Computed values

Formula, Symmetry, System, Theory, Remark, Result, experiment
A15 IrV3, Pm-3n, -, PBE0, -, volume 13.2 Å³ per atom, volume 13.70 Å³/atom (diffraction)
alpha-BiB3O6, C2, -, PBE0, -, computed least direct gap 6.56 eV, -
Be4B, P4/nmm, -, RPBE, -, volume 8.0 Å³ per atom, volume 8.00 Å³/atom (diffraction)
FeK2Ge3Se8, P21, -, DFT (r2SCAN), -, formation energy -0.66 eV per atom, -
CaSnO3, Pnma, -, RPBE, -, volume 13.2 Å³ per atom, volume 12.42 Å³/atom (diffraction)
powellite (MoCaO4), -, -, r2SCAN+D3, -, elastic constant C33 137 GPa; elastic constant C44 38.6 GPa; elastic constant C66 48.0 GPa, "C33 126.5 GPa (single crystal), C44 36.9 GPa (tetragonal 4/m, single crystal), C66 46.1 GPa (single crystal, 293 K)"
KTaO3, Pm-3m, -, RPBE, -, formation energy -2.47 eV per atom, "formation enthalpy -1408 kJ/mol, or -2.919 eV/atom (perovskite, powder, calorimetry)"
TbMnO3, Pnma, -, PBE+D3, -, static dielectric constant 22.4, "static permittivity 20.27 (single crystal, along c, 300 K, infrared reflectivity)"
rock-salt LiCl, Fm-3m, -, MS2, -, formation energy -1.95 eV per atom, "formation enthalpy -405 kJ/mol, or -2.1 eV/atom (298 K)"
ZrCl4, P2/c, -, HSEsol, -, lattice constant a 6.661 Å; lattice constant b 7.794 Å; lattice constant c 6.219 Å; cell angle β 107.44 degrees, "a = 6.361, b = 7.407, c = 6.256 Å (X-ray diffraction, on the paper's own axes)"
vacancy-ordered double perovskite Cs2TeBr6, -, -, DFT (LDA), -, formation energy -1.11 eV per atom, -
ThO2, Fm-3m, -, hybrid DFT (HSE06), -, computed least direct gap 6.25 eV, "band gap 5.4 eV (fluorite (cubic), single crystal, spectroscopic ellipsometry)"
Cr3B4, Immm, -, rev-vdW-DF2, -, lattice constant a 2.932 Å; lattice constant b 2.909 Å; lattice constant c 12.984 Å, "a = 2.949, b = 2.992 Å (powder, X-ray diffraction, on the paper's own axes)"
paraelectric SbSI, -, -, r2SCAN+D4, -, bulk modulus 19 GPa, -
D03 GaFe3, Fm-3m, -, rVV10, -, lattice constant a 5.775 Å, a = 5.812 Å
defect chalcopyrite Ga2HgSe4, -, -, DFT-PBE, -, formation energy -0.51 eV per atom, -
Sr2Co2O5, Ima2, -, revPBE+D3, -, net magnetic moment 0.12 μB per atom, -
AlB2-type MgB2, -, -, vdW-DF-cx, -, isotropic shear modulus 120 GPa; isotropic Young's modulus 283 GPa; isotropic Poisson's ratio 0.178; elastic constant C11 420 GPa; elastic constant C12 55.2 GPa; elastic constant C13 35.8 GPa, "shear modulus 115.6 GPa (polycrystal, 295 K, resonant ultrasound spectroscopy), Young's modulus 385 GPa (single crystal, 60 mN load, inclusion grains in sintered sample, nanoindentation), Poisson's ratio 0.181 (ceramic, resonant ultrasound spectroscopy)"
antifluorite PbMg2, -, -, DFT-PBE, -, lattice constant a 6.921 Å, "a = 6.815 Å (anti-fluorite, 298 K)"
C14 Os2La, -, -, "r2SCAN, corrected for spin-orbit coupling", -, formation energy -0.08 eV per atom, -
ICl, P21/c, -, PBE0, it relaxed far from the starting structure, computed least direct gap 3.90 eV, -
IrS2, Pnma, on the r2SCAN structure, HISS, -, computed band gap 1.35 eV, "optical gap 0.9 eV (300 K, direct)"
K2EuSiSe5, P21/c, -, revPBE+D3, -, computed band gap 0.34 eV, band gap 2.0 eV (monoclinic)
zinc-blende BeTe, -, -, BLYP, -, volume 23.8 Å³ per atom, -